Ti3C2Si (P63/mmc), -0.8% biaxial strain in the (0001) plane; r²SCAN; density of states within about 0.4 eV of the Fermi level 0.303 states/eV per atom
monoclinic Au1 In3 Sn1 (Cm), +1.2% biaxial strain in the (001) plane; PBEsol; lattice constant a 22.37 Å; lattice constant b 3.539 Å; lattice constant c 3.121 Å; density 9.006 g/cm³; mean distance to the nearest neighbour 3.016 Å; shortest distance from Sn to its first shell of neighbours 3.121 Å
trigonal In4 S1 Se3 (P-3m1), P-3m1 order with 17% unlike pairs; PBEsol+D3(BJ); calculated band gap 0.39 eV
cubic Ba1 Fe1 H6 Mg1 (F-43m); HSE06; calculated smallest direct gap 3.224 eV
trigonal Al1 In3 N4 (P3m1), on the lattice of Ga3AlN4; PBEsol (remark: without LO-TO splitting); highest zone-center phonon 981 cm⁻¹
tetragonal Cl1 Fe1 O3 Sr2 (P4/nmm), spins ferromagnetic; PBE (remark: doubtful); density of states within about 0.4 eV of the Fermi level 0.218 states/eV per atom; spin polarisation near the Fermi level -58.79 %
tetragonal O6 Ru1 Sr2 Zr1 (I4/m), +1.2% uniaxial strain along [100]; AM05; calculated band gap 0.00 eV
LaNbSe4 (I41/a); HSE06@PBE; calculated smallest direct gap 1.791 eV
K2GeF6 (P-3m1), +1.5% uniaxial strain along [0001]; LDA; volume 12.9 Å³ per atom; vs measured: unstrained K2GeF6 (P-3m1): volume = 14.13 Å³/atom (diffraction)
hexagonal S2 W1 (P6_3/mmc), -3% biaxial strain in the (0001) plane; PBE+D3(BJ); strain normal to the (0001) plane 1.027 %
trigonal Mg2 O3 Zn1 (P-3m1), +2% uniaxial strain along [0001]; rigid-ion Morse (force field); lowest optical phonon at the zone centre (negative if imaginary) 149.9 cm⁻¹
orthorhombic Cd3 Mn1 Te4 (Pmm2); PBE; electron effective mass 0.13 electron masses